DFT results

[DFT (r2SCAN)] Mg2Ni2In3 (C2/m): shear modulus = 32.7 GPa, Young's modulus = 86.2 GPa, Poisson ratio = 0.32, density = 6.49 g/cm³, hydrostatic bulk modulus = 77.8 GPa, universal anisotropy index = 0.70
[DFT (r2SCAN)] CaRhIr₂Al₄ intermetallic (R3̄m): shear modulus = 69.3 GPa, Young's modulus = 170 GPa, Poisson ratio = 0.23, density = 7.89 g/cm³, hydrostatic bulk modulus = 90.9 GPa, universal anisotropy index = 1.4
[DFT (r2SCAN)] Sc6NiBi2 (P-62m): shear modulus = 41.8 GPa, Young's modulus = 105 GPa, Poisson ratio = 0.26, density = 6.02 g/cm³, hydrostatic bulk modulus = 72.2 GPa, universal anisotropy index = 0.21
[r²SCAN+rVV10] MnTeSe₄ (C2/m): shear modulus = 18.3 GPa, Young's modulus = 46.4 GPa, Poisson ratio = 0.27, density = 5.69 g/cm³, hydrostatic bulk modulus = 27.3 GPa, universal anisotropy index = 2.9
[DFT (r2SCAN)] Fe₃Co₅ intermetallic (Cmmm): shear modulus = 109 GPa, Young's modulus = 276 GPa, Poisson ratio = 0.27, density = 8.49 g/cm³, hydrostatic bulk modulus = 200 GPa, universal anisotropy index = 0.80
[r²SCAN+U] Bi₂Fe₄O₉ (bismuth iron oxide) (Pbam): shear modulus = 45.3 GPa, Young's modulus = 116 GPa, Poisson ratio = 0.28, density = 6.35 g/cm³, hydrostatic bulk modulus = 87.0 GPa, universal anisotropy index = 0.53; vs measured: density 6.51 g/cm³ (orthorhombic, ceramic), bulk modulus 74 GPa (X-ray diffraction in a diamond anvil cell)
[DFT (r2SCAN)] Ta5Nb4Rh (P4/mmm): shear modulus = 51.3 GPa, Young's modulus = 142 GPa, Poisson ratio = 0.38, density = 13 g/cm³, hydrostatic bulk modulus = 201 GPa, universal anisotropy index = 0.12
[DFT (r2SCAN)] Ti2S (Pnma): shear modulus = 78.3 GPa, Young's modulus = 198 GPa, Poisson ratio = 0.27, density = 4.95 g/cm³, hydrostatic bulk modulus = 136 GPa, universal anisotropy index = 0.95; vs measured: Ti2S (Pnnm): density 4.6 g/cm³
[DFT (r2SCAN)] LaRh₂P₂ (lanthanum rhodium phosphide) (I4/mmm): shear modulus = 73.1 GPa, Young's modulus = 190 GPa, Poisson ratio = 0.30, density = 7.95 g/cm³, hydrostatic bulk modulus = 161 GPa, universal anisotropy index = 0.02
[DFT (r2SCAN)] NiCu₄Al₅ intermetallic (C2/m): shear modulus = 78.2 GPa, Young's modulus = 196 GPa, Poisson ratio = 0.26, density = 5.54 g/cm³, hydrostatic bulk modulus = 133 GPa, universal anisotropy index = 0.22
[DFT (r2SCAN)] YFe₁₁Si (yttrium iron silicide) (C2/m): shear modulus = 68.6 GPa, Young's modulus = 176 GPa, Poisson ratio = 0.28, density = 7.13 g/cm³, hydrostatic bulk modulus = 132 GPa, universal anisotropy index = 0.28
[DFT (r2SCAN)] ScPt₂Ga intermetallic (Cmcm): shear modulus = 51.8 GPa, Young's modulus = 140 GPa, Poisson ratio = 0.35, density = 12.7 g/cm³, hydrostatic bulk modulus = 156 GPa, universal anisotropy index = 0.99